Calculated properties

## LaSO [Cmce, #64], (001) in-plane biaxial strain of -0.75%
PET-OMAD-S (machine-learned potential) results
mean atomic volume: 19.1 Å^3/atom
lab value: unstrained LaSO (Cmce): volume 19.43 Å³/atom (diffraction)

## ScAlN2 [P3m1, #156], pressurized to 10 GPa
GGA-PBEsol results
electron effective mass: 0.50 mₑ

## NiAl [C2/m], -2% biaxial strain in the (010) plane
r2SCAN meta-GGA results
density of states within about 0.2 eV of the Fermi energy: 0.469 states/eV per atom
strain-induced change in total energy: 8.859 meV atom⁻¹
direction-averaged in-plane stress σ_ip (positive for tension): -5.720 GPa

## Ba2AsNbO6 [P4/mmm, #123]
GGA-PBE results
lattice parameter along the a axis: 4.136 angstrom
lattice constant c: 8.483 angstrom
crystal density: 6.163 g/cm³
average nearest-neighbor distance: 2.197 angstrom

## Zr2Mn3Fe9As7 [P-6, #174]
GGA-PBE results
largest local magnetic moment (spin contribution): 2.130 Bohr magnetons

## Ba2ZrPbO6 [P4/mmm, #123]
AM05 results
calculated band gap E_g: 0.27 eV

## LuGa2AlO6 [R3, #146], lattice fixed to that of ScGa2AlO6
r2SCAN meta-GGA results
calculated band gap E_g: 4.19 eV

## Na2TaNbO6 [R3, #146], biaxially strained by +2% in the (0001) plane, cell otherwise fixed
HSE06@PBE results
calculated lowest direct bandgap: 4.381 eV

## VSi5C6 [P-4m2, #115], +1.5% strain applied along the [001] axis
PET-OMAD-S (machine-learned potential) results
mean atomic volume: 10.6 Å^3/atom

## SiGe [R-3m, #166], +1% strain applied along the [11-20] axis
GFN1-xTB (tight binding) results
strain-induced change in total energy: 0.771 meV atom⁻¹
σ (uniaxial, tension positive): 1.063 GPa

## LiTaO3 [R-3c]
SevenNet-l3i5 (machine-learned potential) results
mean atomic volume: 11.0 Å^3/atom
lab value: LiTaO3 (R3c): volume 10.56 Å³/atom (diffraction)

## PbZn3Se2Te2 [Cm, #8]
GGA-PBEsol results
harmonic average of the effective mass of holes over crystal directions: 0.568 mₑ

## Pt2In3Ga [P-4m2]
GGA-PBE results
density of states within about 0.2 eV of the Fermi energy: 0.410 states/eV per atom

## ZrScPb2 [Pmmm]
DFT-LDA results
mean atomic volume: 22.6 Å^3/atom

## MgSnN2 [P3m1]
GGA-PBE results
remark: without LO-TO splitting
highest Γ-point phonon frequency: 643 cm⁻¹

## TiV2NbO8 [C2/m, #12]
vdW-DF-C09 results
density of states within about 0.4 eV of the Fermi energy: 0.502 states/eV per atom
spin polarization near E_F: 87.21 %
largest local magnetic moment (spin contribution): 1.252 Bohr magnetons